Calculated properties

Formula & Space group & Case & Theory & Remark & Result & lab value \\
\hline
orthorhombic ordered Sr$_{0.5}$Ca$_{0.5}$Pd$_2$P$_2$ & Cmmm & - & AM05 & - & formation energy per atom -0.93 eV atom⁻¹ & - \\
CaF2-type CoSi$_2$ & - & +1.5% uniaxial strain along [001] & PBE+rVV10L & - & volume 12.8 Å³ per atom & unstrained CoSi2 (Fm-3m): volume 12.87 Å³/atom (diffraction) \\
NaCl-type NaBr & - & at 1 GPa & PBEsol+D3(BJ) & - & calculated E$_g$^dir 4.357 eV & NaBr (Fm-3m) at ambient pressure: band gap 7.1 eV \\
w-AlN & - & +2.4% uniaxial strain along [1-100] & GGA-PBEsol & - & average strain perpendicular to the loading direction -0.600 % & - \\
hexagonal CdS & P6$_3$/mmc & - & GGA-PBEsol & - & volume 20.1 Å³ per atom & CdS (F-43m): volume 24.81 Å³/atom (diffraction) \\
cubic CdF$_2$ & - & on the lattice of HgF2 & PET-OMAD-S (machine-learned potential) & - & bulk modulus 71 GPa & unstrained CdF2 (fluorite, Fm-3m): bulk modulus 105.4 GPa (295 K, adiabatic, ultrasonic pulse) \\
BaAlGeH & P3m1 & -2% biaxial strain in the (0001) plane & GGA-PBE & doubtful & directionally averaged hole effective mass (harmonic mean) 0.236 m₀ & - \\
tetragonal ordered Sc$_{0.5}$Al$_{0.5}$N & P$\bar{4}$m2 & -2.4% biaxial strain in the (001) plane, other dimensions held & PBE0 & - & calculated E$_g$^dir 5.056 eV & - \\
trigonal YAl$_2$Si$_2$ & P$\bar{3}$m1 & - & PET-OMAD-S (machine-learned potential) & - & volume 19.6 Å³ per atom & volume 20.06 Å³/atom (diffraction) \\
hcp Mg & P6$_3$/mmc & at 6 GPa & GGA-PBE & - & volume 20.1 Å³ per atom & Mg (P63/mmc) at ambient pressure: volume 23.79 Å³/atom (diffraction) \\
orthorhombic VZrTi$_2$N$_2$ & Amm2 & - & PET-OMAD-S (machine-learned potential) & - & modulus of rigidity (Hill average) 128.9 GPa; Young's modulus (Voigt–Reuss–Hill average) 320.5 GPa; Poisson's ratio (Hill) 0.244; longitudinal sound speed in the polycrystalline material 8.026 km/s; aggregate shear-wave velocity V$_S$ 4.672 km/s; Debye temperature from elastic constants 665.5 K & - \\
trigonal SrMg$_2$N$_2$ & P$\bar{3}$m1 & - & r²SCAN & - & directionally averaged hole effective mass (harmonic mean) 0.549 m₀ & - \\
tetragonal ZrWTi$_2$Si$_4$ & I$\bar{4}$m2 & - & r²SCAN & - & formation energy per atom -0.24 eV atom⁻¹ & - \\
2H-Si & - & at 2 GPa & WC & - & directionally averaged hole effective mass (harmonic mean) 0.268 m₀ & Si (phase not stated) at ambient pressure: hole mass 0.16 m_e (lowest hole mass) \\
tetragonal ordered AlP$_{0.5}$As$_{0.5}$ & P$\bar{4}$m2 & - & r²SCAN+rVV10 & - & volume 21.5 Å³ per atom & - \\
cubic perovskite KZnF$_3$ & - & - & GGA-PBEsol & - & bulk modulus 80 GPa & bulk modulus 77.6 GPa (from measured elastic constants) \\